| Crystal | Symmetry | System | Method | Remark | Result | experimental value |
|---|---|---|---|---|---|---|
| BaPb3 | R-3m | - | r2SCAN | - | lattice parameter along the a axis 7.393 Å; c 26.10 Å; density 9.180 g/cm^3; mean nearest-neighbour (NN) spacing 3.380 Å; minimum distance from Ba to its nearest neighbors 3.696 Å; d_max from Ba to its first coordination shell 3.758 Å | a = 7.291, c = 25.644 Å (diffraction), density 9.62 g/cm³ (Mg3In type, single crystal, X-ray density, single-crystal X-ray diffraction) |
| ordered Y₂CoIn₀.₅Ga₁.₅ | Cm, monoclinic | - | r2SCAN | doubtful | lattice parameter along the a axis 10.85 Å; unit-cell parameter b 3.987 Å; c 10.69 Å; d_max from Co to its first coordination shell 3.087 Å | - |
| CuGa4MnSe8 | R3m | - | PBEsol | - | lattice parameter along the a axis 7.476 Å; c 18.19 Å; density 5.823 g/cm^3; mean nearest-neighbour (NN) spacing 2.446 Å; minimum distance from Se to its nearest neighbors 2.377 Å; d_max from Se to its first coordination shell 2.641 Å | - |
| Ga₄Al₃P₂As₅ | Imm2, orthorhombic | at p = 3 GPa | HSE06 | - | lattice parameter along the a axis 3.924 Å; unit-cell parameter b 3.924 Å; c 38.82 Å; density 4.426 g/cm^3; mean nearest-neighbour (NN) spacing 2.394 Å; minimum distance from P to its nearest neighbors 2.361 Å | - |
| PtRu₈ | I4/mmm, tetragonal | - | r2SCAN | - | lattice parameter along the a axis 8.062 Å; c 3.800 Å; density 13.49 g/cm^3; mean nearest-neighbour (NN) spacing 2.639 Å | - |
| K₂TeI₂Br₂ | Fmmm, orthorhombic | - | HSE06 | - | lattice parameter along the a axis 8.965 Å; unit-cell parameter b 10.51 Å; c 12.20 Å; density 3.578 g/cm^3; mean nearest-neighbour (NN) spacing 3.016 Å | - |
| Ca₂CrP₃ | P-1, triclinic | under biaxial strain of -3% in the (001) plane | r2SCAN | - | lattice parameter along the a axis 5.881 Å; unit-cell parameter b 6.020 Å; c 7.568 Å; density 3.174 g/cm^3; mean nearest-neighbour (NN) spacing 2.410 Å; minimum distance from Cr to its nearest neighbors 2.180 Å | - |
| NiPdSn2O8 | Imm2 | - | r2SCAN | - | lattice parameter along the a axis 6.486 Å; unit-cell parameter b 6.500 Å; c 6.232 Å; density 6.707 g/cm^3; mean nearest-neighbour (NN) spacing 1.936 Å | - |
| RuCo₂Ni | Cm, monoclinic | under biaxial strain of +3% in the (010) plane | PBEsol | - | lattice parameter along the a axis 8.535 Å; unit-cell parameter b 2.468 Å; c 4.474 Å; density 9.938 g/cm^3; mean nearest-neighbour (NN) spacing 2.468 Å; minimum distance from Co to its nearest neighbors 2.468 Å | - |
| TiPtS₃Te | P3m1, trigonal | - | r2SCAN+rVV10 | - | lattice parameter along the a axis 3.607 Å; c 11.30 Å; density 6.084 g/cm^3; mean nearest-neighbour (NN) spacing 2.480 Å | - |
| NiCu₁₀Al₃ | P3m1, trigonal | at p = 8 GPa | r2SCAN | - | lattice parameter along the a axis 2.580 Å; c 28.05 Å; density 7.963 g/cm^3; mean nearest-neighbour (NN) spacing 2.489 Å; minimum distance from Cu to its nearest neighbors 2.455 Å; d_max from Cu to its first coordination shell 2.580 Å | - |
| TaTiIr10 | Pmmm | - | r2SCAN | - | lattice parameter along the a axis 3.869 Å; unit-cell parameter b 3.876 Å; c 11.64 Å; density 20.46 g/cm^3; mean nearest-neighbour (NN) spacing 2.710 Å | - |
| CaPtP | Pmc2₁, orthorhombic | - | r2SCAN | - | lattice parameter along the a axis 4.354 Å; unit-cell parameter b 8.324 Å; c 6.532 Å; density 7.467 g/cm^3; mean nearest-neighbour (NN) spacing 2.544 Å | - |
| Ag3Zn2F7 | I4/mmm | at 4 GPa | r2SCAN | - | lattice parameter along the a axis 3.939 Å; c 19.68 Å; density 6.388 g/cm^3; mean nearest-neighbour (NN) spacing 2.082 Å; minimum distance from Ag to its nearest neighbors 2.233 Å; d_max from Ag to its first coordination shell 2.786 Å | - |
| Sr₂CuPd₃P₄ | P-4m2, tetragonal | under biaxial strain of -3% in the (001) plane | r2SCAN | - | lattice parameter along the a axis 4.154 Å; c 10.12 Å; density 6.488 g/cm^3; mean nearest-neighbour (NN) spacing 2.588 Å; minimum distance from P to its nearest neighbors 2.412 Å; d_max from P to its first coordination shell 2.485 Å | - |
| Zr9Pd11 | I4/m | at 8 GPa | r2SCAN | - | lattice parameter along the a axis 10.22 Å; c 6.720 Å; density 9.427 g/cm^3; mean nearest-neighbour (NN) spacing 2.735 Å; minimum distance from Pd to its nearest neighbors 2.702 Å; d_max from Pd to its first coordination shell 3.360 Å | Zr9Pd11 (I4/m) at ambient pressure: a = 10.31, c = 6.94 Å |